Formula; Space group; Functional; Theoretical band gap [eV]; experimental value
Rb2AgCuBr6; I4/mmm; HSE06; 0.0; -
ZrS2; P-3m1; HSE06+D3; 1.4; band gap = 1.68 eV (1T)
UPd2Sn; I4/mmm; r2SCAN; 0.0; UPd2Sn (YPd2Si type, Pnma): band gap = 0 eV (a metal, no gap)
Fr3AuSn4; P-4m2; HSE06; 0.8; -
Ba3MoO6; P2_1/c; HSE06; 3.5; -
ordered CsI0.25Cl0.75; P4/mmm; HSE06; 4.8; -
ZnBe2Se3; Cmc2_1; HSE06; 4.0; -
GdAsTe; P-62m; PBE; 0.0; -
cubic Laves phase CaPd2; -; r2SCAN; 0.0; -
lithium thioindate; Cm; DD-RSH-CAM with spin-orbit coupling; 3.3; LiInS2 (orthorhombic, Pna21): band gap = 3.57 eV (direct)
NaMn2AlO6; C2/m; r2SCAN+rVV10; 2.4; -
KCu3S2; C2/m; HSE06; 1.5; band gap = 1.46 eV (powder, UV-vis absorption)